Simulation summary

compound; symmetry; case; observed; method; remark; result
Cd2Hg2ZnSe5; #160; -; -; r²SCAN+rVV10; -; cell volume per atom 27.4 Å³/atom
α-LiIO3; -; P = 2.5 GPa; LiIO3 (P63) at ambient pressure: volume 13.44 Å³/atom (diffraction); LDA; -; cell volume per atom 11.6 Å³/atom
ScSnTe; #129; (001) in-plane biaxial strain of +1%, no out-of-plane cell relaxation; -; PBEsol; -; "mean distance to the closest neighbouring atom 2.977 Å; shortest Te–neighbor distance in the first coordination shell 3.019 Å; distance from tellurium to the furthest atom in its first coordination sphere 3.068 Å"
CaPdCl5; #15; -; -; PBEsol; -; enthalpy of formation -1.33 eV/atom
β-Si3N4; #176; +3.38% [0001]/[1-100] shear strain; unstrained Si3N4 (c (cubic), Fd-3m): band gap 4.8 eV; r2SCAN; -; calculated minimum direct energy gap 5.210 eV
Lu2C; #164; -; -; r²SCAN+D3(BJ)-ATM; -; "electronic density of states near the Fermi level (within about 0.2 eV) 0.609 states/eV per atom; ⟨v_F⟩ 2.453 10⁵ m/s; direction-averaged Drude plasma frequency 2.457 eV; basal-plane Drude plasma energy ħω_p 2.713 eV; Drude ħω_p (c-axis component) 1.840 eV; product of resistivity and electron mean free path, averaged over directions 24.75 10⁻¹⁶ Ω m²"
SrSnF6; P312; -; -; r²SCAN+D3(BJ)-ATM; -; "lowest zone-center optical phonon frequency (negative if imaginary) 53.06 cm⁻¹; one-third of the trace of the high-frequency dielectric tensor 1.991; zero-frequency electronic refractive index (directional average) 1.411; birefringence (n_e − n_o) 0.022"
CuGaC4N4; #215; +1.5% axial strain along [111] at fixed cross-section; -; DD-RSH-CAM; doubtful: differences from other cells or methods may come from unequal k-meshes, smearings or other settings; calculated band gap E_g 7.38 eV